First-principles data

HSE gives VPd2Pt (space group P4/mmm, tetragonal) (-2.4% (100) biaxial strain) (remark: doubtful: the cells may be in different spin or electronic states, so their differences needn't come from the stated change) a mean atomic volume of 14.5 Å³/atom.
r²SCAN predicts that MgTiCuZn (space group F-43m, cubic) (external pressure of 20 GPa) has a mean atomic volume of 13.0 Å³/atom.
GGA-PBEsol predicts that ordered Sr0.25Ca0.75Se (space group Pm-3m, cubic) has a mean atomic volume of 26.5 Å³/atom.
r2SCAN+SOC predicts that HfWZr2C4 (space group Pmmm) has a mean atomic volume of 12.1 Å³/atom.
r2SCAN+D3(BJ) predicts that InSbS4 (space group P2/m, monoclinic) has a mean atomic volume of 22.9 Å³/atom.
Experiment gives TiO (Fm-3m) a volume of 9.89 Å³/atom (diffraction). HISS predicts that TiO (titanium monoxide) (space group P-62m, hexagonal) has a mean atomic volume of 10.0 Å³/atom.
OFR2 predicts that ScAlGe (space group P-62m, hexagonal) has a mean atomic volume of 17.6 Å³/atom.
LDA gives ordered InAs0.25Sb0.75 (space group Pmm2, orthorhombic) a mean atomic volume of 32.2 Å³/atom.
rVV10 gives Mo3SnS7Te (space group P3m1, trigonal) a mean atomic volume of 20.5 Å³/atom.
Stillinger-Weber (force field) predicts that Hg2Zn4TeSSe4 (space group C2, monoclinic) has a mean atomic volume of 24.9 Å³/atom.
r²SCAN predicts that Hf2Ti3Mn (space group R-3m, rhombohedral) has a mean atomic volume of 17.4 Å³/atom.
PET-MAD-S 1.6 (machine-learned potential) predicts that BaSrZn2 (space group P4/mmm) has a mean atomic volume of 31.4 Å³/atom.
PET-OMat-S+D3(BJ) (machine-learned potential) gives Sc2SSe2 (space group Immm, orthorhombic) (+1.5% (001) biaxial strain) a mean atomic volume of 22.7 Å³/atom.
GGA-PBEsol gives Hf2InC MAX phase (space group P63/mmc) (at 12 GPa) a mean atomic volume of 16.0 Å³/atom.
r²SCAN predicts that RbRaF6 (space group Pm-3) (+2% uniaxial strain along [001]) has a mean atomic volume of 17.6 Å³/atom.
GGA-PBEsol predicts that Cd4GeS5 (space group I4/mmm, tetragonal) has a mean atomic volume of 19.5 Å³/atom.